Calculated properties

When Ruddlesden-Popper Sr2HfO4 (space group I4/mmm) is calculated with PET-OMAD-S (machine-learned potential), the cell volume per atom is 15.0 Å^3/atom.

When SnWSe5 (space group I4mm) is calculated with LAK, the density of states within about 0.2 eV of the Fermi energy is 0.403 states/eV per atom.

When RuNiGe2 (space group P21) (+1.5% biaxial strain in the (010) plane, other dimensions held) is calculated with r²SCAN, the total density of states (TDOS) at E_F is 0.137 states/eV per atom.

When high quartz (silicon dioxide) (ε = +1.5% along [1-100], all other strain components zero) is calculated with r²SCAN+D3(BJ), the strain energy is 1.634 meV/atom and the σ (uniaxial, tension positive) is 3.163 GPa.

We ran SevenNet-0 (machine-learned potential) on B2NSb (space group P3m1) ((0001) plane strained biaxially by +2%) (remark: doubtful: it relaxed to a cell whose proportions differ from the given one's by over 8%) and found that its strain energy is 7.723 meV/atom and its average in-plane normal stress (+ tensile, − compressive) is 5.204 GPa.

We ran AM05 on Sr2HfPbO6 (space group I4/m) (remark: doubtful) and found that its harmonic mean of the directional hole effective masses is 2.887 m_0.

We ran PBEsol on CsPbIClBr (space group Pmmm) (+1.5% shear strain between [010] and [100]) and found that its harmonic mean of the directional hole effective masses is 0.140 m_0, its strain energy is 0.180 meV/atom and its τ_shear is 0.092 GPa.

We ran revTPSS on MgZnO2 (space group R-3m) and found that its calculated minimum direct band gap is 2.713 eV. In the lab, MgZnO2 (alloy, P63mc) shows a band gap of 4.5 eV (film).

When a sheet of zinc dichloride is calculated with PBE, the electron affinity is 3.52 eV.

When Zn8SSe4Te3 (space group P3m1) is calculated with PBE, the harmonic mean of the directional hole effective masses is 0.252 m_0.

We ran PBEsol on CdMnTe2 (space group R3m) (remark: not the ground state) and found that its calculated VBM–CBM gap is 0.16 eV. Measurements on CdMnTe2 (alloy, F-43m) find a band gap of 2.1 eV (293 K, optical absorption edge).

We ran PET-MAD-S 1.6 (machine-learned potential) on TlAgSe (space group P4/mmm) (P = 15 GPa) and found that its cell volume per atom is 23.2 Å^3/atom. Experiment gives TlAgSe (Pnma) at ambient pressure a volume of 25.11 Å³/atom (diffraction).

We ran PBE on a sheet of HfZrSe4 (+2% biaxial strain in its plane) and found that its strain energy is 7.728 meV/atom and its mean in-plane 2D stress (positive = tensile) is 1.465 N/m.

We ran PBE on Li16Sb2N8O (space group R-3) and found that its electron band mass is 0.43 m_0.

When NbMoN2 (space group P-3m1) (ordered P-3m1 structure with 25% unlike-atom pairs) is calculated with PET-OMAD-S (machine-learned potential), the cell volume per atom is 10.2 Å^3/atom.

We ran GLLB-SC on a sheet of Hf2SnS6 and found that its harmonic mean of the directional hole effective masses is 0.475 m_0.

We ran PBE on GeSc2Te4 (space group I-4m2) (remark: doubtful: the gap is so narrow that the bands may be inverted) and found that its harmonic mean of the directional hole effective masses is 0.231 m_0.

When B3NP2 (space group P3m1) (uniaxially strained by +0.75% along [11-20]) is calculated with GFN1-xTB (tight binding) (remark: doubtful: the gap is so narrow that the bands may be inverted), the harmonic mean of the directional hole effective masses is 0.366 m_0.

When zinc(II) sulfide (space group P3m1) ((0001) plane strained biaxially by -2.4%) is calculated with PBE, the strain energy is 11.51 meV/atom and the average in-plane normal stress (+ tensile, − compressive) is -3.681 GPa.

We ran HSE06 on a sheet of lithium gallium ditelluride (keeping the InGaTe2 lattice) and found that its calculated VBM–CBM gap is 0.00 eV.

When Bi-IV (space group Cmce) (+1.5% biaxial strain in the (100) plane, other dimensions held) is calculated with PBEsol, the density of states within about 0.2 eV of the Fermi energy is 0.539 states/eV per atom and the average in-plane normal stress (+ tensile, − compressive) is 1.748 GPa.

When B3PAsSb (space group P3m1) is calculated with PBEsol, the elastic stiffness coefficient c13 is 42.92 GPa, the elastic stiffness coefficient c33 is 327.4 GPa, the elastic stiffness coefficient c44 is 103.0 GPa, the ν_H is 0.166, the estimated Vickers hardness (empirical correlation) is 17.25 GPa and the longitudinal acoustic velocity (polycrystalline average) is 7.534 km/s.

When Cu3SbSe4 (space group I-42m) ((001) plane strained biaxially by +2%) is calculated with PET-OMAD-S (machine-learned potential), the strain energy is 2.938 meV/atom and the average in-plane normal stress (+ tensile, − compressive) is 1.046 GPa.

When Pd3Pt3GeSi2 (space group P-6) is calculated with MACE-MPA-0 (machine-learned potential), the elastic stiffness coefficient c44 is 58.36 GPa.

When CsGeFI2 (space group Pm) is calculated with PET-MAD-S 1.6 (machine-learned potential), the formation energy from the elements is -1.56 eV atom⁻¹.

We ran PBEsol on BAl3As4 (space group Amm2) (ordered, space group Imm2) and found that its calculated VBM–CBM gap is 0.39 eV.

We ran PBE+D3(BJ) on AlBP2 (space group Amm2) and found that its calculated minimum direct band gap is 1.020 eV.

When TaMoAs2I2 (space group Cm) (uniaxially strained by +2% along [010]) is calculated with PBE+D3(BJ), the d_max from Mo to its first coordination shell is 2.783 Å and the mean lateral strain ε_lat is -0.368 %.

We ran r²SCAN on Ti4CN3 (space group C2/m) (remark: doubtful: it includes the strain energy of another functional's geometry) and found that its formation energy from the elements is -1.75 eV atom⁻¹.

When hafnium dioxide (space group Pa-3) is calculated with PBEsol (remark: doubtful), the elastic stiffness coefficient c11 is 423.2 GPa.

When NbW2Si6 (space group Fmmm) (+1% uniaxial strain along [001]) is calculated with PBEsol, the cell volume per atom is 13.8 Å^3/atom.

When rocksalt sodium hydride ((001) plane strained biaxially by -1.5%) is calculated with PET-OMAD-S (machine-learned potential), the strain energy is 1.019 meV/atom and the average in-plane normal stress (+ tensile, − compressive) is -0.798 GPa.